Simulation summary

HSE06 gives V2Pd2GeSi (space group Pmc21) (constrained to the Ta2Pd2GeSi lattice) a calculated energy band gap of 0.00 eV.
HSE06 gives MgAgAs-type ErNiSb a cell volume per atom of 20.6 A^3/atom. When ErNiSb (F-43m) is measured, the volume is 20.55 Å³/atom (diffraction).
optB88-vdW predicts that C8H28F6N2O4V2 (space group P-1) (P = 2 GPa) (remark: doubtful: it relaxed to a cell whose proportions differ from the given one's by over 8%) has a maximum spin magnetic moment on a single atom of 0.990 μB.
PBEsol predicts that Sn4SiGe3 (space group R3m) has a cell volume per atom of 28.2 A^3/atom.
SCAN+rVV10 predicts that iron germanide (FeGe2) (space group I4/mcm) has a DOS within ~0.2 eV of E_F of 0.365 states/eV per atom, a spin polarization near E_F of 1.20 % and a maximum spin magnetic moment on a single atom of 1.672 μB. As measured, it has an ordered moment of 1 μB (for Fe, 4.2 K, approximate).
HSE06 gives Al4NP2As (space group P3m1) (remark: doubtful: it includes the strain energy of another functional's geometry) a ΔE_f of -0.62 eV per atom.
PBEsol gives manganese ruthenium gold antimonide (Mn2RuAuSb2) (space group P-4m2) (+3% strain along the [110] axis, no transverse cell relaxation) a DOS within ~0.2 eV of E_F of 0.550 states/eV per atom, a spin polarization near E_F of 43.55 %, a maximum spin magnetic moment on a single atom of 3.651 μB, an energy relative to the unstrained structure of 7.128 meV per atom and a σ (uniaxial, tension positive) of 3.890 GPa.
LDA gives Ba2MgS2Br2 (space group I4/mmm) a calculated energy band gap of 2.31 eV.
r2SCAN gives Pb2GeMgTe4 (space group Cmmm) an a-axis length of 8.902 Å, a b-axis length of 12.56 Å, a lattice parameter c of 4.466 Å, a calculated density of 6.794 g/cm^3, an average nearest-neighbor distance ⟨d_NN⟩ of 3.125 Å and a shortest bond length from Pb to its first coordination sphere of 3.141 Å.
HSE06 gives calcium lanthanum sulfide (CaLa5S8) (space group I-4) a minimum optical phonon frequency ω_min at the Γ point (imaginary modes negative) of 62.68 cm-1.
optB88-vdW gives NpBi (space group Fm-3m) a ΔE_f of 0.08 eV per atom.
r²SCAN+rVV10 predicts that tin sulfide (Sn2S3) (space group R-3m) (remark: doubtful: it relaxed to a cell whose proportions differ from the given one's by over 8%) has a cell volume per atom of 25.3 A^3/atom. When Sn2S3 (Pnma) is measured, the volume is 23.28 Å³/atom (diffraction).